Simulation summary

Formula  Space group  System  Functional  Remark  V/N [Å3/atom]  lab value
Mo3ReS8  No. 187  at 1 GPa  PBE+D3(BJ)  -  16.8  -
MoNbSe8W2  No. 44  at 1.5 GPa  GFN1-xTB (tight binding)  -  18.2  -
SrPbRu2O6  I-42m  +0.8% biaxial strain in the (100) plane  PBE  -  12.6  -
AgIn2  No. 160  -  PBE  -  23.5  AgIn2 (I4/mcm): volume 22.17 Å³/atom (diffraction)
As3In6P2Sb  No. 8  -  GFN1-xTB (tight binding)  -  28.4  -
Ge-IV  -  under biaxial strain of -2% in the (111) plane  PBEsol  -  20.4  unstrained Ge (Fd-3m): volume 22.63 Å³/atom (298 K, diffraction)
S2Zr  No. 137  -  PBE  -  20.9  -
La3Ni4Si4  No. 71  under biaxial strain of -1% in the (001) plane  PET-MAD-S 1.6 (machine-learned potential)  -  18.3  -
ZrCd3  Pm-3m  -  PET-OMat-S (machine-learned potential)  -  21.7  ZrCd3 (P4/mmm): volume 20.99 Å³/atom (diffraction)
HgMnTe2  No. 8  -  r2SCAN  -  33.4  -
CuCrO2  C2/m  +2.4% uniaxial strain along [001]  PBEsol  -  10.5  unstrained CuCrO2 (R-3m): volume 10.91 Å³/atom (diffraction)
H2O3Te  No. 1  at 5 GPa  CHGNet 0.3.0 (machine-learned potential)  doubtful: it relaxed to a cell whose proportions differ from the given one's by over 8%  9.7  -
Hf2MoN4Zr  No. 156  at 5 GPa  PET-OMat-S (machine-learned potential)  -  11.5  -
GaRe3  No. 63  -  LDA  -  14.4  -
BaP2Ru2  No. 139  -  PBE  -  20.1  -
PbSSeZn  No. 25  -  PET-MAD-S 1.6 (machine-learned potential)  -  28.3  -
SbTe4  No. 124  under biaxial strain of -1.5% in the (001) plane  PBE  -  33.1  -
Pt4GeSi3  R3m  -  PBEsol  -  15.0  -
fluorite-type Al2Cu  -  -  PET-MAD-S 1.6 (machine-learned potential)  -  15.9  Al2Cu (I4/mcm): volume 14.96 Å³/atom (diffraction)
Al3As5Ga3Sb  No. 156  under biaxial strain of -1% in the (0001) plane  PBEsol  -  23.4  -
MnNiP  No. 189  -  MACE-MPA-0 (machine-learned potential)  -  11.3  -
MoN2Zr  No. 164  -  LDA  -  10.6  -
GaIn3SSe3  No. 156  under biaxial strain of -2.4% in the (0001) plane  PBE+D3(BJ)  -  26.2  -
four-layer hexagonal BaO3Ru  -  under biaxial strain of +3% in the (0001) plane  PBEsol  -  13.7  unstrained BaO3Ru (R-3m): volume 13.78 Å³/atom (diffraction)
ordered Ge0.375Si0.625  No. 25  under biaxial strain of +3% in the (001) plane  r2SCAN  -  21.9  -
B3N2P  Imm2  +1.6% uniaxial strain along [100]  PET-OMAD-S (machine-learned potential)  -  7.7  -
O6Pb2SnZr  No. 25  -  PBEsol  -  14.1  -
BIn2N3  No. 156  -  r2SCAN  -  12.4  -
alpha-O5SV  -  nonmagnetic calculation  PBEsol  -  11.3  O5SV (P4/n): volume 11.48 Å³/atom (diffraction)
ordered W0.375Mo0.625N  No. 8  -  PBEsol  -  9.9  -
Br2HMgNa  No. 47  -  CHGNet 0.3.0 (machine-learned potential)  -  22.3  -
PbSi9  No. 160  at 4 GPa  r2SCAN  -  20.8  -